Li₃TaO₄ (P2/c) was studied in r2SCAN+rVV10, where its volume equals 9.2 Å³ per atom. Experimentally, Li3TaO4 (C2/c) has a volume of 9.43 Å³/atom (293 K, diffraction).
Ag2Al2Se3S (C2) was studied in a fit to the RPA's screening (on r2SCAN's bands), where its inverse range of the screening equals 1.22 Å⁻¹.
a (211)-oriented Na₂Sn₂Se₃ surface (I2₁3) was studied in r2SCAN+rVV10, where its surface energy equals 0.42 J/m².
Within r2SCAN, a (010)-oriented CrB-type PrNi surface (remark: on (010), N next to Pr, H to Ni and Pr) is found to have a barrier to splitting adsorbed NH3 in r2SCAN of 0.65 eV, an energy of NH3's fragments side by side in r2SCAN of -1.77 eV and a transition-state energy for splitting NH3 in r2SCAN of -0.011 eV.